Simulation summary

## CoTe2 (Pa-3)
PET-OMAD-S (machine-learned potential) results
volume: 20.1 Å³/atom
experiment: CoTe2 (Pnnm): volume 21.60 Å³/atom (diffraction)

## TaNb2C3 (I4/mmm)
WC results
calculated band gap: 0.00 eV

## 24R-silicon carbide
DFT (PBEsol) results
lattice constant a: 3.081 Å
lattice constant c: 60.45 Å
experiment: a = 3.08, c = 52.89 Å (21R)

## rhombohedral ordered In0.5Ga0.5Se (R3m, No. 160)
PBE+D3(BJ) results
lattice constant a: 3.897 Å
lattice constant c: 24.46 Å

## GaAl3O6 (R-3), (11-20) surface, 9.8 Å film
DFT (PBEsol) results
ionization potential: 7.65 eV

## β-gallium(III) selenide (Cc, No. 9), Si(Ga) (site 1 of 2), 8.33% Si-doped
DFT (PBE) results
lattice constant a: 6.811 Å
lattice constant b: 11.96 Å
lattice constant c: 6.778 Å
mean distance from the doped site to its 4 nearest neighbours: 2.378 Å
change in volume per atom: 0.932 %

## monoclinic Pb2Si3C5(100) (C2, No. 5), slab thickness = 7.5 Å
HSE06@PBE results
ionization potential: 3.92 eV

## sinoite (disilicon dinitride oxide), (010) slab, slab thickness = 11.0 Å
r2SCAN+D3(BJ) results
calculated band gap: 3.69 eV